Crystal	Symmetry	System	Method	Remark	Result	measured
CdHgSSe	P3m1, #156	-	r2SCAN+rVV10	doubtful: the gap is so narrow that the bands may be crossed or inverted	calculated band gap 0.02 eV	-
PdSi2	Pnnm, #58	-	r²SCAN	-	D_calc 5.685 g/cm^3; mean nearest-neighbour distance 2.399 Å; unit-cell edge length a 5.762 Å; cell parameter along the b axis 5.963 Å; lattice constant c 2.764 Å; average distance from the Pd site to its 8 nearest neighbors 2.546 Å	-
Mg2AgGaSe4	I-42m	+2.25% shear strain between [100] and [001]	HISS	-	calculated direct band gap 2.903 eV	-
AuAl3As2Se2	P-4m2, #115	-	HSE06	-	calculated band gap 1.51 eV	-
Ti2MoAl	P4/mmm, #123	-	GGA-PBEsol	-	θD^el 441.8 K	-
Ag2CdZrS4	I-42m	-0.5% biaxial strain in the (100) plane	GGA-PBEsol	-	lowest q = 0 optical phonon frequency ν_opt (minus sign if imaginary) 29.37 cm^-1	-
HfPb2GeO8	Pmmm, #47	fixed HfSn2GeO8 cell	CAM-B3LYP	-	calculated band gap 5.22 eV	-
Y6MoO12	R-3, #148	uniaxial ε_[11-20] = +3%, ε⊥ = 0	r²SCAN	without LO-TO splitting	highest-frequency Γ mode without LO–TO splitting 747 cm^-1	-
Nb2Rh4ZnHg	Cmmm	-	PET-MAD-S 1.6 (machine-learned potential)	doubtful: it relaxed to a cell whose proportions differ from the given one's by over 8%	volume 15.4 Å³/atom	-
Ba2HgO2Cl2	C2/m, #12	-	LDA	without LO-TO splitting	highest-frequency Γ mode without LO–TO splitting 603 cm^-1	-
Mn2RhGe	P4/mmm, #123	-	r²SCAN	-	net magnetization 1.90 μ_B/atom	-
r-BN	R3m	-1% uniaxial strain along [11-20]	r2SCAN+rVV10	-	volume 8.7 Å³/atom	unstrained BN (F-43m): volume 5.91 Å³/atom (diffraction)
niggliite (PtSn)	-	ε_biax = +0.75% in the (0001) plane	GGA-PBEsol	-	volume 20.2 Å³/atom	unstrained PtSn (P63/mmc): volume 19.78 Å³/atom (diffraction)
PdPt7Ge2	Cm, #8	-	HSE06	doubtful	density of states within about 0.2 eV of the Fermi energy 0.436 states/eV per atom	-
KMg4Sb3	R-3m, #166	-	GGA-PBEsol	-	bulk modulus B0 29 GPa	-
LiInO2	I4_1/amd, #141	-	MS2	-	average electron effective mass 0.29 m₀	-
Hf2Ir	I4/mcm, #140	-	r2SCAN+SOC	-	ΔHf -0.76 eV atom⁻¹	-
MoNiSi2	P4/nmm	-	PET-OMat-S (machine-learned potential)	-	Voigt–Reuss–Hill shear modulus 90.60 GPa; polycrystalline Young's modulus (Hill) 233.4 GPa; elastic constant C11 270.1 GPa; elastic constant C12 173.8 GPa; elastic constant C13 130.8 GPa; elastic constant C33 251.0 GPa	-
MoS3	Imma, #74	ε_biax = -2% in the (001) plane	r2SCAN+SOC	-	density of states within about 0.2 eV of the Fermi energy 0.708 states/eV per atom; E(ε) − E(0) 8.659 meV atom⁻¹; mean in-plane stress σ∥ (positive = tensile) -3.419 GPa	-
YZrTaO6	P4_2nm, #102	fixed ScZrTaO6 cell	HSE06	-	calculated band gap 5.18 eV	-
CaZn5As4	P-3m1, #164	-	r²SCAN	-	calculated band gap 0.00 eV	-
CdMg7S5Se3	P3m1, #156	-	PET-OMat-S (machine-learned potential)	-	ΔHf -1.25 eV atom⁻¹	-
Cd4Hg2Se4TeS	Cm	-	GGA-PBEsol	-	Voigt–Reuss–Hill shear modulus 14.39 GPa; polycrystalline Young's modulus (Hill) 39.39 GPa; max. Γ phonon freq. (computed cell) 254.5 cm^-1; enthalpy of mixing ΔH_mix from the Cm end members Cd2HgSe2Te and Cd2HgSe2S 4.434 meV atom⁻¹; Poisson's ratio (Voigt–Reuss–Hill average) 0.368; longitudinal wave velocity of the polycrystalline aggregate 3.287 km s⁻¹	-
Li3BaSr2P3	R32, #155	-	PBEsol+D3(BJ)	doubtful	direction-averaged optical dielectric constant 8.985; directionally averaged long-wavelength refractive index 2.998	-